Computed values

PET-OMat-S (machine-learned potential) run on Ag2Cu7Pt3 (P-4m2, #115) finished: bulk modulus = 156 GPa
PET-OMat-S (machine-learned potential) run on ClHf2N (P-6m2, #187) finished: bulk modulus = 125 GPa
PET-OMat-S (machine-learned potential) run on ordered Sc0.5Al0.5N (P4/mmm, #123) finished: bulk modulus = 209 GPa
DFT (PBEsol) run on ordered Cd0.5Hg0.5Se (P-4m2, #115) finished: bulk modulus = 52 GPa
MACE-MPA-0 (machine-learned potential) run on Co7Mo4Ti2 (R3m, #160) finished: bulk modulus = 202 GPa
SevenNet-0 (machine-learned potential) run on β-magnesium silicide finished: bulk modulus = 54 GPa [measured: bulk modulus = 55 GPa (Voigt average from measured stiffnesses)]
PET-OMat-S (machine-learned potential) run on Ni3Pt2Ru3 (P4mm, #99) finished: bulk modulus = 239 GPa
DFT (PBE) run on ZnSiS3 (R3c) finished: bulk modulus = 77 GPa
SevenNet-l3i5 (machine-learned potential) run on cubic Laves phase Al2Lu (Fd-3m, #227) finished: bulk modulus = 84 GPa
DFT-LDA run on cubic BaO3V finished: bulk modulus = 209 GPa
EAM (force field) run on Co3Pd2Ni2 (R3m) finished: bulk modulus = 160 GPa
PET-OMat-S (machine-learned potential) run on ordered AlAs0.5Sb0.5 (P-4m2, #115) finished: bulk modulus = 57 GPa
DFT (PBEsol) run on YZn (Pm-3m, #221), at the lattice parameters of LaZn finished: bulk modulus = 36 GPa [measured: unstrained YZn (Pm-3m): bulk modulus = 64.2 GPa (single crystal, from single-crystal elastic constants)]
MACE-MPA-0 (machine-learned potential) run on Hf2O8TaTi (Pm, #6) finished: bulk modulus = 152 GPa
PET-MAD-S 1.6 (machine-learned potential) run on Pt2SSeTe2 (Pm, #6) finished: bulk modulus = 39 GPa
EAM (force field) run on Co3Fe2Pd3 (Pmmm, #47) finished: bulk modulus = 177 GPa
PET-MAD-S 1.6 (machine-learned potential) run on Pd2Pt4Si3 (Amm2, #38) finished: bulk modulus = 156 GPa
GFN1-xTB (tight binding) run on WMo3S8 (Imm2) (remark: doubtful: it relaxed to a cell whose proportions differ from the given one's by over 8%) finished: bulk modulus = 56 GPa
MACE-MPA-0+D3(BJ) (machine-learned potential) run on Al2LuO6Y (P-3m1, #164) finished: bulk modulus = 178 GPa
PET-MAD-S 1.6 (machine-learned potential) run on CuAlTe2 (copper aluminum telluride) (R3m, #160) finished: bulk modulus = 51 GPa
PET-OMat-S (machine-learned potential) run on Cd4Pt3 (C2/m, #12) finished: bulk modulus = 77 GPa
DFT (PBEsol) run on AsBrCaSr (Pmm2, #25), at the lattice parameters of SrCaAsI finished: bulk modulus = 15 GPa
r2SCAN meta-GGA run on wurtzite cadmium telluride finished: bulk modulus = 40 GPa [measured: CdTe (zincblende, F-43m): bulk modulus = 44.5 GPa]
SevenNet-0 (machine-learned potential) run on N3Sc2Y (P-3m1, #164) finished: bulk modulus = 190 GPa
PET-OMat-S (machine-learned potential) run on Al2InN4Sc (P2/m, #10) finished: bulk modulus = 198 GPa
rVV10 run on CdPbS2 (P4/mmm, #123), at the lattice parameters of SnCdS2 finished: bulk modulus = 73 GPa
MACE-MPA-0+D3(BJ) (machine-learned potential) run on Ca3O4Zn (Pm-3m, #221) finished: bulk modulus = 124 GPa
PET-OMat-S (machine-learned potential) run on WN (P-6m2), on the lattice of TaN finished: bulk modulus = 274 GPa [measured: unstrained WN (P-6m2): bulk modulus = 342 GPa (powder, hydrostatic volume compression)]
SevenNet-0 (machine-learned potential) run on C2SiTi (P3m1, #156) finished: bulk modulus = 220 GPa
DFT-LDA run on trigonal Te (P3121) finished: bulk modulus = 44 GPa [measured: bulk modulus = 22 GPa (trigonal)]
PET-OMat-S (machine-learned potential) run on Au3SiSn3 (Cm, #8) finished: bulk modulus = 64 GPa
PET-OMAD-S+D3(BJ) (machine-learned potential) run on ordered Sn0.5Si0.5C (P63mc, #186) finished: bulk modulus = 169 GPa